First-principles data

When potassium lithium yttrium iodide (K2LiYI6) (Fm-3m) is calculated with PBEsol, the computed smallest direct gap is 2.878 eV. We ran optPBE-vdW on ordered Cd0.5Zn0.5Al0.5In1.5O4 (R3m) and found that its formation enthalpy is -1.8 eV/atom. When lutetium nitride (Lu5N4) (R-3m) is calculated with r2SCAN+D3(BJ)-ATM, the formation enthalpy is -1.9 eV/atom. We ran SevenNet-0 (machine-learned potential) on lutetium palladium platinum phosphide (Lu4Pd3PtP4) (Fmm2) and found that its volume per atom is 18 Å³/atom. We ran rev-vdW-DF2 on In2MnCuF6 (Fm-3m) (remark: doubtful: it includes the strain energy of another functional's geometry) and found that its formation enthalpy is -1.9 eV/atom. When GaAlAsBi (P3m1) (same cell size and shape as GaAlAsSb) is calculated with r²SCAN, the density of states N(E) averaged over approximately EF ± 0.2 eV is 0.057 states/eV per atom. We ran LDA on ordered Cs2PtSTe0.5Se0.5 (Cm) (remark: doubtful) and found that its direction-averaged optical dielectric constant is 6.684 and its direction-averaged n(0) is 2.585. When ordered Sr0.25Ca0.75Hg2 (Cm) is calculated with HSE06 (remark: doubtful), the formation enthalpy is -0.5 eV/atom. We ran TM on HfZr2 intermetallic (P6/mmm) ((0001) in-plane biaxial strain of -0.5%) and found that its density of states N(E) averaged over approximately EF ± 0.2 eV is 0.738 states/eV per atom, its avg. Fermi velocity vF is 3.717 10⁵ m/s, its strain energy is 0.925 meV per atom and its average in-plane stress (σxx + σyy)/2 (tensile > 0) is -1.278 GPa. We ran BEEF-vdW on rhombohedral As2Te3 ((0001) in-plane biaxial strain of +1.6%) (remark: without LO-TO splitting) and found that its ω_max(Γ) is 185 1/cm. Experiment gives unstrained As2Te3 (R-3m) a highest zone-centre phonon of 198.3 cm⁻¹ (powder, 295 K, Raman scattering). When MgCa2NSb (P4/mmm) is calculated with PBEsol (remark: without LO-TO splitting), the ω_max(Γ) is 448 1/cm. When Ga3In3As4Sb2 (P3m1) is calculated with PET-MAD-S 1.6 (machine-learned potential) (remark: without LO-TO splitting), the ω_max(Γ) is 258 1/cm. When scandium indium nitride (Sc4In3N7) (R-3m) is calculated with PBEsol, the harmonic average of the effective mass of holes over crystal directions is 0.404 mₑ, the GH is 129.6 GPa, the aggregate Young's modulus Y (VRH) is 319.3 GPa, the C11 is 390.4 GPa and the C12 is 110.2 GPa. When ordered Ba0.5Ca0.5HgAl (P-3m1) is calculated with BEEF-vdW, the C33 is 56.78 GPa, the C44 is 21.35 GPa, the Hill-averaged Poisson ratio is 0.210, the polycrystalline longitudinal elastic wave velocity vl is 3.438 km s⁻¹, the vt (polycrystal) is 2.083 km s⁻¹ and the Debye temperature from elastic constants is 225.7 K. We ran WC on wurtzite CdS (P6_3mc) (+2.25% shear deformation between [0001] and [1-100]) and found that its strain energy is 0.589 meV per atom and its shear stress is 0.336 GPa. We ran SCAN on ordered Na0.5Li0.5ScSe2 (I-4) (remark: doubtful: it includes the strain energy of another functional's geometry) and found that its formation enthalpy is -1.6 eV/atom. When VGeP (I4mm) is calculated with LDA, the density of states N(E) averaged over approximately EF ± 0.2 eV is 0.457 states/eV per atom and the avg. Fermi velocity vF is 3.302 10⁵ m/s. We ran r²SCAN on Ag (R-3m) (remark: doubtful) and found that its avg. Fermi velocity vF is 13.82 10⁵ m/s. We ran r²SCAN on Al2W2S5O3 (Imm2) and found that its formation enthalpy is -1.4 eV/atom. We ran r²SCAN on TiP2O6F2 (P-3m1) ((0001) in-plane biaxial strain of -1.5%) and found that its computed energy gap is 3.0 eV. We ran r²SCAN on nickel silicide (Ni2Si) (Fm-3m) and found that its bulk modulus B is 184 GPa. In experiments on Ni2Si (Pbnm, Pnma), the bulk modulus is 147 GPa (third-order Birch-Murnaghan fit to 75 GPa, X-ray diffraction). When CaSeO4 (I41/a) is calculated with LDA, the volume per atom is 12 Å³/atom. We ran optB88-vdW on lead hafnium oxide (PbHfO3) (R3m) and found that its computed smallest direct gap is 2.849 eV. Measurements on PbHfO3 (perovskite, Pbam) find a band gap of 3.4 eV (optical measurement). We ran PBEsol+DMFT on Ta2Ti2GeSi (P4mm) (+2.25% shear strain between [110] and [001]) and found that its highest long-lived on-site d-electron moment in the paramagnetic (PM) phase is 0.202 Bohr magnetons, its max. d-shell μ_inst is 1.651 Bohr magnetons and its quasiparticle mass enhancement 1/Z is 1.182.